First-principles data

formula; space group; system; measured; theory; remark; result
Fe₃Co₂Al; P4/mmm; -; -; PBE; doubtful: it includes the strain energy of another functional's geometry; energy of formation -0.10 eV/atom
CdMgZn₂O₄; Amm2; -; -; PBE; -; theoretical band gap 0.77 eV
NiAsSe; P213; (001) surface, 8.8 Å film; -; PBE; -; "mean distance to the nearest neighbour 2.378 Å; distance between the film's outermost nuclei 7.276 Å; shortest distance between two atoms 2.334 Å"
α-GeTe; R3m; Sb substituting for Te, 1 in 16; -; LDA; -; substitution energy 0.63 eV
SrZrO3; Pnma; (100) surface, 11.6 Å film; -; PBE; -; electron affinity 2.19 eV
full-Heusler VCo₂Sn; -; -; saturation moment per atom = 0.3 μB (L2_1); PBE; -; net moment 0.75 μB/atom
zinc-blende InP; F-43m; Hg substituting for In, 1 in 16; -; LDA; -; "lattice constant a 5.828 Å; mean distance from the doped site to its 4 nearest neighbours 2.510 Å; change in volume per atom -0.257 %"
Ta₂O₅ (tantalum pentoxide); Cmmm; (110) surface, 11.0 Å thick film; bulk Ta2O5 (orthorhombic): band gap = 4.1 eV; PBE0@PBE; -; theoretical band gap 4.87 eV
ZrWC₂; P-6m2; (11-20) surface, 7.6 Å thick film; -; PBEsol; -; density of states within about 0.2 eV of the Fermi level 0.520 states/eV per atom
GeSb2Te4; R3m; sheet, 1 layer; -; LDA; doubtful; ionization energy 4.77 eV
Heusler MnCo2Si; Fm-3m; Fe substituting for Co, 25% Fe; -; revPBE; -; "density of states within about 0.4 eV of the Fermi level 0.487 states/eV per atom; spin polarisation near the Fermi level 78.55 %; net spin moment of the cell 9.001 μB; largest spin moment on one atom 2.655 μB"
InGaAlN3; P21; -; -; revPBE+D3(BJ); doubtful: it includes the strain energy of another functional's geometry; energy of formation -0.76 eV/atom
La₂Au₂SnAs; P-6m2; (11-20) surface, 9.4 Å thick film; -; PET-MAD-S 1.6 (machine-learned potential); -; surface energy 0.94 J/m2
SiO₂ (silica); -; (001)-oriented slab, thickness ≈ 9 Å; -; LDA; -; ionization energy 8.14 eV
GeS; -; neutral Ge vacancy in a sheet, 32-atom cell; -; HSE06@PBE; -; "theoretical widest gap near the Fermi level 2.042 eV; theoretical gap between filled and empty levels 0.622 eV"
AgAuCuSn; P3m1; -; -; PBEsol; -; theoretical band gap 0.00 eV
Mg₂Zn₂S₃Se; Amm2; -; -; MACE-MPA-0+D3(BJ) (machine-learned potential); -; energy of formation -1.11 eV/atom
SnGeSb₄Se₈; -; two-dimensional crystal; -; PBE; -; "lattice constant a 4.060 Å; lattice constant b 7.032 Å; height between the outermost atoms 10.75 Å"
wurtzite zinc sulfide; P6₃mc; -; volume = 19.81 Å³/atom (diffraction); PBE; -; volume 20.1 Å³/atom
Zr₂NbN₃; Immm; -; -; PBE; -; energy of formation -1.51 eV/atom
Sb₃V₃N₈; R3; Ge at the N position (next to 3 V), 1 out of 16; -; PBEsol; -; "net spin moment of the cell 0.926 μB; largest spin moment on one atom 0.121 μB"
Hf₂ZrN₂; R-3m; Ti at the Zr position, 25% Ti doping; -; WC; -; density of states within about 0.4 eV of the Fermi level 0.451 states/eV per atom
CuCo₂S₄ (copper cobalt sulfide); Fd-3m; -; a = 9.48 Å (spinel (H1_1)), density = 4.83 g/cm³ (carrollite, calculated from X-ray cell); r²SCAN; -; "lattice constant a 9.424 Å; density 4.914 g/cm³; mean distance to the nearest neighbour 2.241 Å; mean distance from Cu to its 4 nearest neighbours 2.239 Å"
GaAl₂As₃; I-4m2; (100) surface, 10.1 Å thick film; -; MACE-MPA-0 (machine-learned potential); -; surface energy 0.63 J/m2